Compound; Space group; Case; Functional; Result; observed
cubic TaZr3C4; Pm-3m; -; PBEsol; "D(E) averaged from about 0.4 eV below to about 0.4 eV above EF 0.221 states/eV per atom; Hill-averaged shear modulus GH 190.7 GPa; aggregate Young's modulus Y (VRH) 460.5 GPa; maximum zone-centre phonon frequency ω_max of the modelled cell 570.7 1/cm; Poisson's ratio (Hill) 0.208; longitudinal acoustic velocity (polycrystalline average) 7.778 km/s"; -
rutile WO2; -; -; RPBE; D(E) averaged from about 0.4 eV below to about 0.4 eV above EF 0.261 states/eV per atom; -
cubic Ir3Ag; Pm-3m; -; LDA; "D(E) averaged from about 0.4 eV below to about 0.4 eV above EF 1.437 states/eV per atom; enthalpy of mixing ΔH_mix with respect to pure Fm-3m iridium and Fm-3m silver 482.4 meV atom⁻¹"; -
tetragonal ordered Sr0.5Ca0.5; P4/mmm; -; PBEsol; "D(E) averaged from about 0.4 eV below to about 0.4 eV above EF 1.298 states/eV per atom; Hill-averaged shear modulus GH 6.86 GPa; aggregate Young's modulus Y (VRH) 17.80 GPa; maximum zone-centre phonon frequency ω_max of the modelled cell 141.7 1/cm; enthalpy of mixing ΔH_mix with respect to pure Fm-3m calcium and Fm-3m strontium 16.39 meV atom⁻¹; Poisson's ratio (Hill) 0.299"; -
tetragonal NiCoSi4; P4/mmm; -; PBE; "D(E) averaged from about 0.4 eV below to about 0.4 eV above EF 0.226 states/eV per atom; CoSi2–NiSi2 mixing energy (Fm-3m endmembers as reference) -36.91 meV atom⁻¹"; -
AlB2-type TiB2; -; -; PBEsol; "D(E) averaged from about 0.4 eV below to about 0.4 eV above EF 0.130 states/eV per atom; Hill-averaged shear modulus GH 269.6 GPa; aggregate Young's modulus Y (VRH) 604.4 GPa; elastic stiffness c11 676.1 GPa; elastic stiffness c12 71.76 GPa; elastic stiffness c13 110.6 GPa"; shear modulus = 249 GPa (ceramic), Young's modulus = 560 GPa (ceramic, >95% dense), C11 = 660 GPa (single crystal, dynamic resonance), C12 = 48 GPa (single crystal, dynamic resonance), C13 = 95.25 GPa (single crystal, 300 K)
beta-Zr; -; -; LDA; D(E) averaged from about 0.4 eV below to about 0.4 eV above EF 1.734 states/eV per atom; -
B2 TiOs; Pm-3m; -; PBEsol; "D(E) averaged from about 0.4 eV below to about 0.4 eV above EF 0.218 states/eV per atom; Hill-averaged shear modulus GH 143.0 GPa; aggregate Young's modulus Y (VRH) 364.9 GPa; elastic stiffness c11 499.8 GPa; elastic stiffness c12 156.9 GPa; elastic stiffness c44 126.7 GPa"; -
cubic PbSc3Se4; Pm-3m; -; PBE; "D(E) averaged from about 0.4 eV below to about 0.4 eV above EF 0.667 states/eV per atom; Hill-averaged shear modulus GH 33.38 GPa; aggregate Young's modulus Y (VRH) 86.16 GPa; maximum zone-centre phonon frequency ω_max of the modelled cell 176.0 1/cm; ScSe–PbSe mixing energy (Fm-3m endmembers as reference) 169.5 meV atom⁻¹; Poisson's ratio (Hill) 0.291"; -
pyrite-type AuSb2; -; at 2 GPa; PBEsol; "D(E) averaged from about 0.4 eV below to about 0.4 eV above EF 0.399 states/eV per atom; Hill-averaged shear modulus GH 30.37 GPa; aggregate Young's modulus Y (VRH) 82.54 GPa; elastic stiffness c11 150.9 GPa; elastic stiffness c12 70.94 GPa; elastic stiffness c44 25.23 GPa"; -
cubic VNb3; Fm-3m; -; PBEsol; "D(E) averaged from about 0.4 eV below to about 0.4 eV above EF 1.434 states/eV per atom; maximum zone-centre phonon frequency ω_max of the modelled cell 233.3 1/cm; enthalpy of mixing ΔH_mix with respect to pure Im-3m vanadium and Im-3m niobium 53.76 meV atom⁻¹"; -
cubic Al4NiCo3; Im-3m; -; PBEsol; "D(E) averaged from about 0.4 eV below to about 0.4 eV above EF 0.527 states/eV per atom; spin polarization near EF 12.79 %; maximum atom-resolved spin moment 0.241 μ_B; NiAl–CoAl mixing energy (Pm-3m endmembers as reference) 14.72 meV atom⁻¹"; -
orthorhombic In; Cmce; -; PBEsol; "D(E) averaged from about 0.4 eV below to about 0.4 eV above EF 0.296 states/eV per atom; maximum zone-centre phonon frequency ω_max of the modelled cell 158.9 1/cm"; -
tetragonal PdIr; P4/mmm; -; r2SCAN; D(E) averaged from about 0.4 eV below to about 0.4 eV above EF 1.240 states/eV per atom; -
Mg2Pb; Fm-3m; -; TPSS; D(E) averaged from about 0.4 eV below to about 0.4 eV above EF 0.129 states/eV per atom; -
RuRh3; Pm-3m; -; SCAN; "D(E) averaged from about 0.4 eV below to about 0.4 eV above EF 1.146 states/eV per atom; enthalpy of mixing ΔH_mix with respect to pure Fm-3m rhodium and Fm-3m ruthenium 13.85 meV atom⁻¹"; -